Computed values

| Crystal | Space group | Case | Theory | Remark | Conduction-band effective mass [m_e] | experimental value |
|---|---|---|---|---|---|---|
| Al3Ga2InN6 | Cm, No. 8 | - | DFT-PBE | - | 0.21 | - |
| LiAgIn2Te4 | I-4 | - | DFT-PBEsol | - | 0.10 | - |
| Al2BaHfO6 | P4/mmm, No. 123 | external pressure of 7.5 GPa | DFT-PBE | - | 0.53 | - |
| O4Sn3Zn | P4mm, No. 99 | external pressure of 2 GPa | r2SCAN+rVV10 | doubtful | 0.46 | - |
| Al2BGaN4 | Amm2, No. 38 | - | PBE+D3(BJ) | - | 0.34 | - |
| Sr2CrN3 | P-1 | - | DFT-r2SCAN | - | 1.42 | - |
| ordered Hf0.25Ti0.75O2 | Pmmm, No. 47 | - | DFT-PBE | doubtful | 0.98 | - |
| aluminum monoselenide | - | free-standing 2D crystal, εxx = +1.5%, other strain components zero, x ∥ shortest lattice vector | DFT (LDA) | - | 0.34 | - |
| ordered Ca0.5Sr0.5HfO3 | Pmm2, No. 25 | same cell size and shape as CaSrTi2O6 | DFT-PBE | - | 0.58 | - |
| Mg2Cd2ZnHgTe6 | P1 | - | r2SCAN+D4 | - | 0.12 | - |
| IGZO | R3m, No. 160 | -0.8% isotropic strain within the (0001) plane | r2SCAN+rVV10 | - | 0.23 | unstrained InGaZnO4 (R-3m): electron mass = 0.2 m_e (Seebeck coefficient against carrier density) |
| MgCd5S6 | P31m | +3% uniaxial strain along [0001], other dimensions held | DFT-PBEsol | - | 0.15 | - |
| Li8ZrO6 | R-3 | - | DFT-PBEsol | doubtful | 1.81 | - |
| CaPbZrTiO6 | Pm | +3% biaxial strain in the (010) plane | SCAN | doubtful | 1.26 | - |
| AlAs6Ga5 | P31m, No. 157 | - | DFT-PBEsol | - | 0.05 | - |
| ordered Ca0.5Sr0.5ZrO3 | P4/mmm, No. 123 | - | DFT-r2SCAN | - | 0.52 | - |
| AgK2Te4V | Fddd, No. 70 | - | AM05 | - | 1.41 | - |
| Ba2O6SnTi | P4/mmm, No. 123 | -3% isotropic strain within the (110) plane | DFT-PBE | doubtful | 0.69 | - |
| Mo2SSe3 | Pmn21 | -0.8% biaxial strain in the (001) plane | rev-vdW-DF2 | doubtful | 0.54 | - |
| GaIn2O6Sc | R3, No. 146 | uniaxial strain ε = -1% along [1-100] | DFT-PBEsol | - | 0.28 | - |
| ordered GaTe0.25Se0.75 | P3m1, No. 156 | uniaxial strain ε = +1.2% along [11-20] | PBE+rVV10L | - | 0.07 | - |
| cubic perovskite KNiF3 | Pm-3m | +2.4% uniaxial strain along [110], other dimensions held | mBJ | doubtful | 3.04 | - |
| ordered MgZr0.5Ti0.5O3 | I4mm, No. 107 | - | DFT-PBEsol | - | 0.50 | - |
| O6PbSrTi2 | P4/mmm, No. 123 | uniaxial strain ε = -2% along [001] | DFT-PBE | doubtful | 0.65 | - |